| crystal | space group | system | experimental value | theory | result |
|---|---|---|---|---|---|
| In6WO12 | R-3 | +1.2% uniaxial strain along [0001] | unstrained In6WO12 (R-3): a = 9.494, c = 8.952 Å | r2SCAN | cell parameter a 9.499 angstrom; c-axis length 9.080 angstrom; crystal density 7.475 g cm⁻³; mean distance to the closest neighbouring atom 2.022 angstrom; shortest In–neighbor distance in the first coordination shell 2.073 angstrom; longest In bond length in the first coordination shell 2.291 angstrom |
| Pb$_6$S$_5$Se | C2/m | uniaxially strained by -0.8% along [100] | - | HSE06 | cell parameter a 7.288 angstrom; unit-cell parameter b 12.76 angstrom; c-axis length 7.373 angstrom; crystal density 7.617 g cm⁻³; mean distance to the closest neighbouring atom 2.971 angstrom; shortest Se–neighbor distance in the first coordination shell 3.044 angstrom |
| Hf$_4$LaO$_{14}$Y$_3$ | R$\bar{3}$m | (0001) in-plane biaxial strain of -1.5% | - | HSE06 | cell parameter a 7.314 angstrom; c-axis length 18.39 angstrom; crystal density 7.859 g cm⁻³; mean distance to the closest neighbouring atom 2.100 angstrom; shortest Y–neighbor distance in the first coordination shell 2.217 angstrom; longest Y bond length in the first coordination shell 2.531 angstrom |
| CrMoO$_6$ | P4/mmm | at 2.5 gigapascals | - | r2SCAN | cell parameter a 3.702 angstrom; c-axis length 7.344 angstrom; crystal density 4.026 g cm⁻³; mean distance to the closest neighbouring atom 1.826 angstrom; shortest Mo–neighbor distance in the first coordination shell 1.851 angstrom; longest Mo bond length in the first coordination shell 1.887 angstrom |
| Ge$_2$IrLaMg | I$\bar{4}$m2 | - | - | r2SCAN | cell parameter a 4.202 angstrom; c-axis length 11.14 angstrom; crystal density 8.454 g cm⁻³; mean distance to the closest neighbouring atom 2.710 angstrom; shortest Ge–neighbor distance in the first coordination shell 2.576 angstrom; longest Ge bond length in the first coordination shell 2.580 angstrom |
| Ir2CoAl3 | P4/mmm | - | - | r2SCAN | cell parameter a 2.954 angstrom; c-axis length 8.781 angstrom; crystal density 11.36 g cm⁻³; mean distance to the closest neighbouring atom 2.532 angstrom |
| BaSr3O3 | R3m | - | - | HSE06 | cell parameter a 8.222 angstrom; c-axis length 9.935 angstrom; crystal density 3.839 g cm⁻³; mean distance to the closest neighbouring atom 2.447 angstrom |
| CuSc$_2$Ti | P4/mmm | - | - | r2SCAN | cell parameter a 3.112 angstrom; c-axis length 7.806 angstrom; crystal density 4.421 g cm⁻³; mean distance to the closest neighbouring atom 2.881 angstrom; shortest Sc–neighbor distance in the first coordination shell 2.817 angstrom; longest Sc bond length in the first coordination shell 3.112 angstrom |
| Bi$_2$La | Cmcm | - | - | PBEsol | cell parameter a 4.654 angstrom; unit-cell parameter b 17.14 angstrom; c-axis length 4.631 angstrom; crystal density 10.01 g cm⁻³; mean distance to the closest neighbouring atom 3.313 angstrom; closest interatomic contact involving bismuth 3.283 angstrom |
| alpha-CO | - | - | a = 5.64 Å (X-ray diffraction), density 1.028 g/cm³ (α, 21 K) | HSE06+D3 | cell parameter a 5.609 angstrom; crystal density 1.054 g cm⁻³; mean distance to the closest neighbouring atom 1.131 angstrom; shortest C–neighbor distance in the first coordination shell 1.131 angstrom; longest C bond length in the first coordination shell 1.131 angstrom |
| KF5 | I41/amd | - | - | r2SCAN | cell parameter a 5.576 angstrom; c-axis length 11.53 angstrom; crystal density 2.485 g cm⁻³; mean distance to the closest neighbouring atom 1.862 angstrom |
| AsNiO$_2$ | P1 | nonmagnetic calculation | - | r2SCAN | cell parameter a 3.804 angstrom; unit-cell parameter b 5.240 angstrom; c-axis length 5.826 angstrom; crystal density 5.467 g cm⁻³; mean distance to the closest neighbouring atom 1.818 angstrom |
| CdLi$_2$S$_2$Se$_2$Si | Cc | (001) in-plane biaxial strain of +0.75% | - | r2SCAN | cell parameter a 11.32 angstrom; unit-cell parameter b 7.997 angstrom; c-axis length 7.903 angstrom; crystal density 3.494 g cm⁻³; mean distance to the closest neighbouring atom 2.300 angstrom; shortest Li–neighbor distance in the first coordination shell 2.391 angstrom |
| BiCu$_3$InNi | P3m1 | - | - | r2SCAN | cell parameter a 4.123 angstrom; c-axis length 6.829 angstrom; crystal density 9.469 g cm⁻³; mean distance to the closest neighbouring atom 2.538 angstrom |
| C$_6$H$_8$N$_8$O$_8$ | C2/m | at 4.5 gigapascals | C6H8N8O8 (C2/m): a = 12.194, b = 9.883, c = 5.213 Å (294 K, X-ray diffraction, on the paper's own axes) | HSE06+D3 | cell parameter a 11.96 angstrom; unit-cell parameter b 9.599 angstrom; c-axis length 4.867 angstrom; crystal density 2.135 g cm⁻³; mean distance to the closest neighbouring atom 1.192 angstrom; shortest N–neighbor distance in the first coordination shell 1.011 angstrom |
| Mn$_3$Nb$_2$Ta | I4/mmm | - | - | r2SCAN | cell parameter a 4.312 angstrom; c-axis length 18.30 angstrom; crystal density 10.38 g cm⁻³; mean distance to the closest neighbouring atom 2.639 angstrom |
| Pt2Pd3 | I4/mmm | - | - | PBEsol | cell parameter a 2.754 angstrom; c-axis length 19.38 angstrom; crystal density 16.03 g cm⁻³; mean distance to the closest neighbouring atom 2.746 angstrom |
| Pt7In3 | C2/m | at 2.5 GPa | - | r2SCAN | cell parameter a 14.52 angstrom; unit-cell parameter b 4.065 angstrom; c-axis length 5.699 angstrom; crystal density 17.36 g cm⁻³; mean distance to the closest neighbouring atom 2.787 angstrom; shortest Pt–neighbor distance in the first coordination shell 2.752 angstrom |
| Sb$_4$Zr$_5$ | P6$_3$/mcm | - | - | r2SCAN | cell parameter a 8.816 angstrom; c-axis length 5.958 angstrom; crystal density 7.811 g cm⁻³; mean distance to the closest neighbouring atom 2.913 angstrom |
| monoclinic AgO | - | - | density 7.4 g/cm³ (pycnometer) | r2SCAN | cell parameter a 5.788 angstrom; unit-cell parameter b 3.524 angstrom; c-axis length 5.541 angstrom; crystal density 7.614 g cm⁻³; mean distance to the closest neighbouring atom 2.055 angstrom; β angle of the conventional unit cell 107.0 ° |
| Ag$_2$PdSe | Cmcm | (001) in-plane biaxial strain of -2.25% | - | r2SCAN | cell parameter a 7.974 angstrom; unit-cell parameter b 6.092 angstrom; c-axis length 6.060 angstrom; crystal density 9.051 g cm⁻³; mean distance to the closest neighbouring atom 2.525 angstrom; shortest Pd–neighbor distance in the first coordination shell 2.430 angstrom |
| Cu$_2$Te$_3$Ti | P2$_1$/m | - | - | rev-vdW-DF2 | cell parameter a 7.533 angstrom; unit-cell parameter b 3.828 angstrom; c-axis length 10.34 angstrom; crystal density 6.431 g cm⁻³; mean distance to the closest neighbouring atom 2.610 angstrom; β angle of the conventional unit cell 105.0 ° |
| BNi$_4$Y | P6/mmm | at 2.5 gigapascals | - | r2SCAN | cell parameter a 4.926 angstrom; c-axis length 6.853 angstrom; crystal density 7.716 g cm⁻³; mean distance to the closest neighbouring atom 2.227 angstrom; shortest B–neighbor distance in the first coordination shell 2.017 angstrom; longest B bond length in the first coordination shell 2.017 angstrom |
| Co3Ni2Cu2 | R3m | at 6 GPa | - | r2SCAN | cell parameter a 2.453 angstrom; c-axis length 42.65 angstrom; crystal density 9.441 g cm⁻³; mean distance to the closest neighbouring atom 2.437 angstrom; shortest Cu–neighbor distance in the first coordination shell 2.453 angstrom; longest Cu bond length in the first coordination shell 2.528 angstrom |
| CrWN2 | R3m | spins up-up-down | - | PBEsol | cell parameter a 2.858 angstrom; c-axis length 15.80 angstrom; crystal density 11.75 g cm⁻³; mean distance to the closest neighbouring atom 2.098 angstrom |
| BaPdAgBiSb | Pma2 | at 1.5 GPa | - | r2SCAN | cell parameter a 6.842 angstrom; unit-cell parameter b 11.16 angstrom; c-axis length 6.856 angstrom; crystal density 8.659 g cm⁻³; mean distance to the closest neighbouring atom 2.910 angstrom; shortest Pd–neighbor distance in the first coordination shell 2.646 angstrom |
| BiHg$_2$InSr | C2/m | - | - | r2SCAN | cell parameter a 12.80 angstrom; unit-cell parameter b 5.159 angstrom; c-axis length 10.20 angstrom; crystal density 9.153 g cm⁻³; mean distance to the closest neighbouring atom 2.990 angstrom; β angle of the conventional unit cell 118.9 ° |
| Al$_7$Pd$_2$Y$_3$ | R$\bar{3}$m | uniaxially strained by -1% along [0001] | - | r2SCAN | cell parameter a 5.499 angstrom; c-axis length 25.70 angstrom; crystal density 4.948 g cm⁻³; mean distance to the closest neighbouring atom 2.736 angstrom; shortest Pd–neighbor distance in the first coordination shell 2.559 angstrom; longest Pd bond length in the first coordination shell 2.610 angstrom |
| AuCu2GaS4 | I-42m | - | - | r2SCAN | cell parameter a 5.398 angstrom; c-axis length 10.48 angstrom; crystal density 5.675 g cm⁻³; mean distance to the closest neighbouring atom 2.294 angstrom |
| AgNiS2 | P63/mmc | +0.75% biaxial strain in the (0001) plane | - | r2SCAN | cell parameter a 3.385 angstrom; c-axis length 14.23 angstrom; crystal density 5.425 g cm⁻³; mean distance to the closest neighbouring atom 2.308 angstrom; shortest Ag–neighbor distance in the first coordination shell 2.372 angstrom; longest Ag bond length in the first coordination shell 2.372 angstrom |
| Co$_2$Mg$_3$Y$_2$ | Cmmm | - | - | r2SCAN | cell parameter a 3.692 angstrom; unit-cell parameter b 20.95 angstrom; c-axis length 3.903 angstrom; crystal density 4.056 g cm⁻³; mean distance to the closest neighbouring atom 2.731 angstrom; shortest Co–neighbor distance in the first coordination shell 2.221 angstrom |
| gamma′-Co$_4$N | - | at 4 gigapascals | Co4N (Pm-3m) at ambient pressure: a = 3.738 Å | r2SCAN | cell parameter a 3.688 angstrom; crystal density 8.268 g cm⁻³; mean distance to the closest neighbouring atom 1.997 angstrom; shortest N–neighbor distance in the first coordination shell 1.844 angstrom; longest N bond length in the first coordination shell 1.844 angstrom; (V − V$_0$)/V$_0$ -1.667 % |